Calculated properties

BLYP gives Ca$_{3}$CuAg$_{2}$ in P4/mmm, #123 an atomic volume of 25.4 Å3/atom.

SOGGA11 predicts that LuAu4In in Cmmm has an atomic volume of 19.6 Å3/atom.

r²SCAN+D3(BJ) predicts that CaSc$_{2}$ZrO$_{6}$ in R3, #146 (at 2.5 GPa) has an atomic volume of 12.2 Å3/atom.

DFT-LDA predicts that Sn$_{3}$Ge$_{4}$C$_{3}$ in Cm, #8 has an atomic volume of 17.0 Å3/atom.

DFT (PBEsol) predicts that RhNiCuAl$_{3}$ in P4mm, #99 has an atomic volume of 12.6 Å3/atom.

DFT (r2SCAN) predicts that CaAg$_{4}$Sb$_{2}$ in R-3m, #166 has an atomic volume of 22.4 Å3/atom.

DFT (PBEsol) predicts that KOsF$_{6}$ in R-3, #148 has an atomic volume of 15.4 Å3/atom. Experiment gives it a volume of 15.14 Å³/atom (diffraction).

r²SCAN+D3(BJ) predicts that CdI2-type HfS$_{2}$ (+2.4% uniaxial strain along [1-100]) has an atomic volume of 22.5 Å3/atom.